Calculated properties

At the r2SCAN+U level, perovskite sodium nickel fluoride shows a dE_g/dP of 5.1 meV/GPa, a theoretical V(dE_g/dV) of -0.42 eV, a theoretical direct band gap deformation potential ∂Eg,dir/∂ln V of -0.47 eV, a volume scaling exponent of the magnetic moment of 0.02 and a bulk modulus of 82.1 GPa.
At the r2SCAN level, Cu3ScSe3 (R-3, rhombohedral) shows a dE_g/dP of -11.0 meV/GPa, a theoretical V(dE_g/dV) of 0.78 eV, a theoretical direct band gap deformation potential ∂Eg,dir/∂ln V of -0.20 eV and a bulk modulus of 70.8 GPa.
According to r2SCAN, La3NiGeS7 (P1, triclinic) has a dE_g/dP of -13.6 meV/GPa, a theoretical V(dE_g/dV) of 0.87 eV, a theoretical direct band gap deformation potential ∂Eg,dir/∂ln V of 0.67 eV, a volume scaling exponent of the magnetic moment of 0.37 and a bulk modulus of 64.0 GPa.
At the r2SCAN level, Gd2Ge2O7 (P41212) shows a dE_g/dP of 30.0 meV/GPa, a theoretical V(dE_g/dV) of -4.28 eV, a theoretical direct band gap deformation potential ∂Eg,dir/∂ln V of -4.28 eV, a volume scaling exponent of the magnetic moment of 0.02 and a bulk modulus of 143 GPa.
At the r2SCAN level, LiBaPO4 (lithium barium phosphate) (P31c, trigonal) shows a dE_g/dP of 41.6 meV/GPa, a theoretical V(dE_g/dV) of -3.04 eV, a theoretical direct band gap deformation potential ∂Eg,dir/∂ln V of -3.04 eV and a bulk modulus of 73.1 GPa.
According to r2SCAN, RbCuPdSe5 (P2_1/m, monoclinic) has a dE_g/dP of -1.4 meV/GPa, a theoretical V(dE_g/dV) of 0.03 eV, a theoretical direct band gap deformation potential ∂Eg,dir/∂ln V of -0.25 eV and a bulk modulus of 24.6 GPa.
According to r2SCAN+U, LiFeF6 (P42nm) has a dE_g/dP of -2.7 meV/GPa, a theoretical V(dE_g/dV) of 0.08 eV, a theoretical direct band gap deformation potential ∂Eg,dir/∂ln V of 0.82 eV, a volume scaling exponent of the magnetic moment of 0.06 and a bulk modulus of 28.9 GPa.
At the r2SCAN level, SrMoO4 (strontium molybdate) (P2_1/c, monoclinic) shows a dE_g/dP of 0.0 meV/GPa, a theoretical V(dE_g/dV) of 0.00 eV, a theoretical direct band gap deformation potential ∂Eg,dir/∂ln V of 0.28 eV and a bulk modulus of 54.9 GPa. Experiment gives SrMoO4 (scheelite, I41/a) a bulk modulus of 71 GPa (powder, 300 K, high-pressure x-ray diffraction).
At the r2SCAN level, tetragonal cesium azide (I4/mcm, tetragonal) shows a dE_g/dP of -61.7 meV/GPa, a theoretical V(dE_g/dV) of 1.11 eV, a theoretical direct band gap deformation potential ∂Eg,dir/∂ln V of 1.11 eV and a bulk modulus of 18.0 GPa. As measured, CsN3 (I4/mcm) has a bulk modulus of 18 GPa.
According to r2SCAN+rVV10, Tl3NbSe4 (I-43m, cubic) has a dE_g/dP of -126 meV/GPa, a theoretical V(dE_g/dV) of 3.28 eV, a theoretical direct band gap deformation potential ∂Eg,dir/∂ln V of 3.28 eV and a bulk modulus of 26.0 GPa.
At the r2SCAN level, Ba3Bi(BO3)3 (R-3) shows a dE_g/dP of 1.9 meV/GPa, a theoretical V(dE_g/dV) of -0.14 eV, a theoretical direct band gap deformation potential ∂Eg,dir/∂ln V of -0.22 eV and a bulk modulus of 73.0 GPa.
At the r2SCAN+rVV10 level, TeO3 (C2/m) shows a dE_g/dP of -10.6 meV/GPa, a theoretical V(dE_g/dV) of 0.37 eV, a theoretical direct band gap deformation potential ∂Eg,dir/∂ln V of 2.56 eV and a bulk modulus of 34.5 GPa.
At the r2SCAN+U level, MnTiMoO6 (P4_2nm, tetragonal) shows a dE_g/dP of 20.4 meV/GPa, a theoretical V(dE_g/dV) of -4.42 eV, a theoretical direct band gap deformation potential ∂Eg,dir/∂ln V of -4.42 eV, a volume scaling exponent of the magnetic moment of 0.39 and a bulk modulus of 217 GPa.
At the r2SCAN+U level, Ca3MgFe2(CO3)6 (P-1, triclinic) shows a dE_g/dP of -18.8 meV/GPa, a theoretical V(dE_g/dV) of 1.79 eV, a volume scaling exponent of the magnetic moment of 0.02 and a bulk modulus of 95.2 GPa.
According to r2SCAN+rVV10, C24H16Cu2FeI4N8 (P-1) has a dE_g/dP of 30.4 meV/GPa, a theoretical V(dE_g/dV) of -0.56 eV, a theoretical direct band gap deformation potential ∂Eg,dir/∂ln V of -0.14 eV and a bulk modulus of 18.5 GPa.
According to r2SCAN+U, LaCo3O6 (C2/m, monoclinic) has a dE_g/dP of 6.0 meV/GPa, a theoretical V(dE_g/dV) of -0.98 eV, a theoretical direct band gap deformation potential ∂Eg,dir/∂ln V of -0.64 eV and a bulk modulus of 162 GPa.
According to r2SCAN, KPaV2O8 (P-3m1) has a dE_g/dP of 8.6 meV/GPa, a theoretical V(dE_g/dV) of -0.22 eV, a theoretical direct band gap deformation potential ∂Eg,dir/∂ln V of -0.36 eV and a bulk modulus of 25.3 GPa.
At the r2SCAN level, FeRuP4 (P2/m) shows a dE_g/dP of -2.7 meV/GPa, a theoretical V(dE_g/dV) of 0.51 eV, a theoretical direct band gap deformation potential ∂Eg,dir/∂ln V of -0.82 eV and a bulk modulus of 189 GPa.
According to r2SCAN, Mg4MnS5 (C2/m, monoclinic) has a dE_g/dP of -36.7 meV/GPa, a theoretical V(dE_g/dV) of 2.96 eV, a theoretical direct band gap deformation potential ∂Eg,dir/∂ln V of 2.79 eV, a volume scaling exponent of the magnetic moment of 0.06 and a bulk modulus of 80.7 GPa.
According to r2SCAN+U, CrTi6O12 (P-1, triclinic) has a dE_g/dP of -16.0 meV/GPa, a theoretical V(dE_g/dV) of 3.33 eV, a theoretical direct band gap deformation potential ∂Eg,dir/∂ln V of 2.69 eV, a volume scaling exponent of the magnetic moment of 0.10 and a bulk modulus of 208 GPa.
According to r2SCAN, Ti2Mn2Rh2GaAl (P-4m2, tetragonal) has a dE_g/dP of -8.6 meV/GPa, a theoretical V(dE_g/dV) of 1.29 eV, a theoretical direct band gap deformation potential ∂Eg,dir/∂ln V of 0.91 eV, a volume scaling exponent of the magnetic moment of 0.87 and a bulk modulus of 150 GPa.
According to r2SCAN+U, VO2 (vanadium dioxide) (Pbca, orthorhombic) has a dE_g/dP of -17.5 meV/GPa, a theoretical V(dE_g/dV) of 3.74 eV, a theoretical direct band gap deformation potential ∂Eg,dir/∂ln V of 3.74 eV, a volume scaling exponent of the magnetic moment of 0.62 and a bulk modulus of 214 GPa. Experimentally, VO2 (monoclinic M1, P21/c) has a bulk modulus of 194 GPa (single crystal, 300 K, single-crystal XRD equation of state).
According to r2SCAN, BaZnF4 (barium zinc fluoride) (Pnma, orthorhombic) has a dE_g/dP of 25.7 meV/GPa, a theoretical V(dE_g/dV) of -1.41 eV, a theoretical direct band gap deformation potential ∂Eg,dir/∂ln V of -1.11 eV and a bulk modulus of 54.8 GPa.
At the r2SCAN level, Ag2RhF5 (Cmcm, orthorhombic) shows a dE_g/dP of 11.7 meV/GPa, a theoretical V(dE_g/dV) of -0.67 eV, a theoretical direct band gap deformation potential ∂Eg,dir/∂ln V of -1.22 eV and a bulk modulus of 56.9 GPa.
At the r2SCAN level, Ba2Cu3MgF14 (P-1) shows a dE_g/dP of -11.7 meV/GPa, a theoretical V(dE_g/dV) of 0.78 eV, a theoretical direct band gap deformation potential ∂Eg,dir/∂ln V of 0.78 eV, a volume scaling exponent of the magnetic moment of 0.02 and a bulk modulus of 66.4 GPa.
At the r2SCAN+U level, Fe2O(BO3) (Pmc21) shows a dE_g/dP of 2.8 meV/GPa, a theoretical V(dE_g/dV) of -0.45 eV, a theoretical direct band gap deformation potential ∂Eg,dir/∂ln V of -0.49 eV, a volume scaling exponent of the magnetic moment of 0.04 and a bulk modulus of 161 GPa.
At the r2SCAN level, LaMoN3 (C2/c, monoclinic) shows a dE_g/dP of -7.1 meV/GPa, a theoretical V(dE_g/dV) of 0.60 eV, a theoretical direct band gap deformation potential ∂Eg,dir/∂ln V of 0.48 eV and a bulk modulus of 83.6 GPa.
At the r2SCAN+rVV10 level, CaV2F12 (P-1, triclinic) shows a dE_g/dP of -28.8 meV/GPa, a theoretical V(dE_g/dV) of 0.50 eV, a theoretical direct band gap deformation potential ∂Eg,dir/∂ln V of 0.58 eV and a bulk modulus of 17.5 GPa.
According to r2SCAN+U, Co3(BO3)2 (cobalt orthoborate) (Pnnm, orthorhombic) has a dE_g/dP of -13.0 meV/GPa, a theoretical V(dE_g/dV) of 1.98 eV, a volume scaling exponent of the magnetic moment of 0.08 and a bulk modulus of 153 GPa.
At the r2SCAN level, Ag2(NO3)Br (Pnma, orthorhombic) shows a dE_g/dP of -74.5 meV/GPa, a theoretical V(dE_g/dV) of 2.91 eV and a bulk modulus of 39.1 GPa.
At the r2SCAN level, RaBi2O6 (P-31m) shows a dE_g/dP of 29.8 meV/GPa, a theoretical V(dE_g/dV) of -2.05 eV, a theoretical direct band gap deformation potential ∂Eg,dir/∂ln V of -1.71 eV and a bulk modulus of 68.7 GPa.
At the r2SCAN level, LiCuO2 (C2/m, monoclinic) shows a dE_g/dP of -3.0 meV/GPa, a theoretical V(dE_g/dV) of 0.23 eV, a theoretical direct band gap deformation potential ∂Eg,dir/∂ln V of -0.08 eV and a bulk modulus of 76.1 GPa.